Computed values

Formula	Space group	System	Functional	Remark	Result	lab value
CaH4CdO4	P2/m	atomically thin sheet, 2 layers	revPBE+D3(BJ)	-	VBM depth below vacuum 4.51 eV	-
ordered Hf0.5Zr0.5Se2	C2/m	atomically thin sheet, 2 layers	r²SCAN+rVV10	-	CBM depth below vacuum 5.20 eV	-
Al2PAs	Cm	Te substituting for As, under -3.6% of biaxial strain in the (11-20) plane ({110} on the underlying cubic axes), 11.1% Te	SCAN	-	calculated largest energy gap near the Fermi level 0.962 eV; calculated E_LUMO − E_HOMO 0.000 eV	-
CaN2	I4/mmm	-	r²SCAN	-	unit-cell parameter a 3.578 Å; unit-cell parameter c 5.968 Å; calculated density 2.959 g/cc; avg. NN distance r_NN 1.621 Å; minimum distance between any two atoms 1.253 Å	a = 3.575, c = 5.984 Å (298 K, powder X-ray diffraction)
ordered Sn0.125Ge0.375Si0.5C	R3m	-	GGA-PBEsol	-	average volume per atom 11.7 Å^3/atom	-
Ga2NP(11-20) slab	R3m	3.5 Å film	GGA-PBEsol	-	E_surf 0.48 J m-2	-
GaAlSb2	R3m	(11-20) surface, 11.0 Å film	GGA-PBE	-	VBM depth below vacuum 4.66 eV	-
Hf4C3N	Pm-3m	neutral N antisite on the C site, 32-atom cell, from the pure elements	MACE-MPA-0 (machine-learned potential)	-	defect formation enthalpy ΔH_f -1.83 eV	-
CrSe(11-20) slab	P63/mmc	7.4 Å film	GGA-PBE	not the ground state	magnetic moment per atom 1.87 μB/atom	-
WSiC2	P63mc	-	GGA-PBEsol	-	E_f 0.29 eV/atom	-
InYTeSe(11-20) slab	R3m	4.2 Å film	HSE	-	VBM depth below vacuum 5.34 eV	-
ordered In0.8Ga0.2Te	R-3m	Br-on-Te substitution (site 2 of 3), 20% Br	LDA (VWN)	-	mean density of states in a window of roughly ±0.4 eV centred on E_F 0.357 states/eV per atom	-
ordered PbZr0.5Ti0.5O3	I4mm	-	LDA	-	calculated largest energy gap near the Fermi level 2.223 eV; calculated E_LUMO − E_HOMO 2.223 eV	-
Pd2CoMn	Pmmm	-	GGA-PBE	-	K_0 151 GPa	-
LiBr	P63/mmc	neutral Li interstitial, 48-atom cell	GGA-PBE	-	calculated largest energy gap near the Fermi level 4.812 eV; calculated E_LUMO − E_HOMO 0.000 eV	undoped LiBr (NaCl structure, Fm-3m): band gap = 7.95 eV
Si3Ge2Sn	P3m1	As-on-Ge substitution (next to 4 Si), under +1% of biaxial strain in the (0001) plane (on the ordered crystal's own axes), 1 in 8	WC	doubtful	net spin magnetisation per cell 0.000 μ_B; largest single-site spin moment (m_max) 0.000 μ_B	-